| formula | space group | case | observed | method | average volume per atom [Å^3/atom] |
|---|---|---|---|---|---|
| CuNi4Co3 | P4/mmm | - | - | r2SCAN meta-GGA | 11 |
| Pb4OSe3 | Pm-3m | - | - | r²SCAN+rVV10 | 27 |
| Ni3NbSe5 | Pmn21 | - | - | r²SCAN+rVV10 | 18 |
| Cs2Ag2CdAs2 | C2/m | - | - | r²SCAN+rVV10 | 38 |
| SiTe3 | P32 | no spin | - | r²SCAN+rVV10 | 34 |
| CoSe2 | Pnma | - | CoSe2 (Pa-3): volume = 16.76 Å³/atom (diffraction) | r2SCAN meta-GGA | 17 |
| AlInZn3N4 | Pc | - | - | r2SCAN meta-GGA | 12 |
| ZnMgS2 | Pca21 | - | - | r²SCANh | 21 |
| Mg5B2 | C2/c | - | - | r2SCAN meta-GGA | 16 |
| HfBa2OS3 | Cmcm | - | - | r2SCAN meta-GGA | 25 |
| AlBiO3 | Cm | - | - | optB86b-vdW | 12 |
| NbTa2Zr6C2N7 | P63mc | - | - | r2SCAN meta-GGA | 12 |